Simulation summary

NbNaS2 (space group P6_3/mmc) by GGA-PBEsol → lowest optical phonon at the zone centre (negative if imaginary) 52.81 cm⁻¹, mean lattice thermal conductivity at 300 K 13.87 W/(m K), lattice thermal conductivity across the c axis at 300 K 18.60 W/(m K), lattice thermal conductivity along the c axis at 300 K 4.405 W/(m K), mean lattice thermal conductivity at 300 K with a single isotope of each element 13.93 W/(m K)
hexagonal diamond elemental silicon, +1.5% shear strain between [1-100] and [11-20] by RPBE → lowest optical phonon at the zone centre (negative if imaginary) 105.8 cm⁻¹
Li2NaF3 (space group Immm) by GGA-PBEsol → electron effective mass 0.71 electron masses
HfZrCN (space group P4/mmm), on the lattice of TiHfCN by r²SCAN → density of states within about 0.2 eV of the Fermi level 0.204 states/eV per atom, mean Fermi velocity 9.485 10⁵ m/s, Drude plasma energy (mean over directions) 6.788 eV, Drude plasma energy (in the basal plane) 6.679 eV, Drude plasma energy (along c) 7.002 eV, resistivity times mean free path, ρλ (mean over directions) 10.62 10⁻¹⁶ Ω m²
B2 CoAl (space group Pm-3m) by r²SCAN → density of states within about 0.2 eV of the Fermi level 0.358 states/eV per atom, mean Fermi velocity 3.263 10⁵ m/s, Drude plasma energy (mean over directions) 3.819 eV, resistivity times mean free path, ρλ (mean over directions) 19.46 10⁻¹⁶ Ω m²
InAl2P2Sb (space group P3m1), on the lattice of InAl2P2As by LDA → density of states within about 0.2 eV of the Fermi level 0.160 states/eV per atom
H2CdO2 (space group P-3m1), +2% biaxial strain in the (0001) plane by HSE06@PBE → calculated band gap 3.14 eV; vs experiment: H2CdO2 (P-3m1): band gap 4.45 eV (nanostructure, 40 nm, optical absorption)
rock-salt cadmium(II) oxide, at 6 GPa by WC (remark: doubtful) → density of states within about 0.2 eV of the Fermi level 0.040 states/eV per atom
In4Sr (space group I4/mmm) by GGA-PBEsol → volume 28.5 Å³ per atom
fluorite cerium(IV) oxide, -1% uniaxial strain along [111] by GGA-PBEsol → volume 13.1 Å³ per atom; vs experiment: unstrained CeO2 (Fm-3m): volume 13.18 Å³/atom (298 K, diffraction)
Cd2CaAs2 (space group P-3m1), on the lattice of CaCd2P2 by GGA-PBEsol → mean distance to the nearest neighbour 2.695 Å, mean distance from the As site to its 7 nearest neighbours 2.782 Å
PdCs2C2 (space group P-3m1) by GGA-PBEsol → elastic constant C44 4.20 GPa, highest zone-centre vibration of the computed cell 1828 cm⁻¹, Poisson's ratio (Hill average) 0.324
NiScSb (space group F-43m), on the lattice of LuNiSb by LDA → largest spin moment on one atom 0.000 μB
AlAg (space group Pmmn) by PBE+rVV10L → calculated band gap 0.00 eV
HfZr2C3 (space group I4/mmm), on the lattice of HfTa2C3 by r²SCAN → density of states within about 0.2 eV of the Fermi level 0.114 states/eV per atom
beryllium (space group P6_3/mmc) by GGA-PBE → density of states within about 0.2 eV of the Fermi level 0.055 states/eV per atom, Drude plasma energy (mean over directions) 5.714 eV, Drude plasma energy (in the basal plane) 6.119 eV, Drude plasma energy (along c) 4.803 eV, resistivity times mean free path, ρλ (mean over directions) 19.11 10⁻¹⁶ Ω m², resistivity times mean free path, ρλ (in the basal plane) 17.04 10⁻¹⁶ Ω m²
potassium fluoride (space group Fm-3m) by HSE06@PBE → calculated smallest direct gap 8.447 eV; vs experiment: band gap 11.0 eV (NaCl structure, approximate value)
half-Heusler HfPtGe (space group F-43m) by r²SCAN → calculated smallest direct gap 1.657 eV
Na2F (space group P-3m1) by PET-MAD-S 1.6 (machine-learned potential) → formation energy -1.85 eV per atom
TaTiSi2 (space group R-3m) by GGA-PBEsol (remark: without LO-TO splitting) → highest zone-center phonon 396 cm⁻¹
wurtzite cadmium(II) selenide (space group P6_3mc) by GGA-PBEsol → bulk modulus 52 GPa; vs experiment: bulk modulus 53 GPa (wurtzite)
VHf2N3 (space group P-3m1) by GGA-PBEsol (remark: doubtful) → density of states within about 0.2 eV of the Fermi level 0.471 states/eV per atom, shear modulus (Hill average) 172.2 GPa, Young's modulus (Hill average) 431.7 GPa, elastic constant C11 500.8 GPa, elastic constant C12 158.1 GPa, elastic constant C13 210.4 GPa
zinc-blende aluminium arsenide by PET-MAD-S 1.6 (machine-learned potential) → volume 22.9 Å³ per atom; vs experiment: volume 22.67 Å³/atom (diffraction)
ordered Sc0.75Ga0.25N (space group R-3m) by PET-OMAD-S (machine-learned potential) → volume 10.7 Å³ per atom
CsCl-type RuSi (space group Pm-3m) by PW91 (remark: doubtful) → density of states within about 0.2 eV of the Fermi level 0.141 states/eV per atom
zinc germanium dinitride (space group R-3m) by WC → electron effective mass 0.43 electron masses
Hf2CN (space group R-3m) by r²SCAN → resistivity times mean free path, ρλ (in the basal plane) 10.10 10⁻¹⁶ Ω m², resistivity times mean free path, ρλ (along c) 10.74 10⁻¹⁶ Ω m²
ordered Si0.5Sn0.5 (space group P-6m2) by GGA-PBEsol → bulk modulus 62 GPa
InNaSe2 (space group R-3m), -3.6% biaxial strain in the (0001) plane by HSE06@PBE → calculated smallest direct gap 2.063 eV
SnAl2 (space group Fm-3m) by GGA-PBE → formation energy 0.31 eV per atom
B2 CdCa (space group Pm-3m) by MACE-MPA-0 (machine-learned potential) → shear modulus (Hill average) 17.75 GPa, Young's modulus (Hill average) 43.75 GPa, elastic constant C11 42.20 GPa, elastic constant C12 19.74 GPa, elastic constant C44 24.13 GPa, Poisson's ratio (Hill average) 0.232
hexagonal La2O2S (space group P-3m1), at 8 GPa by GGA-PBEsol → volume 18.0 Å³ per atom; vs experiment: La2O2S (P-3m1) at ambient pressure: volume 19.70 Å³/atom (diffraction)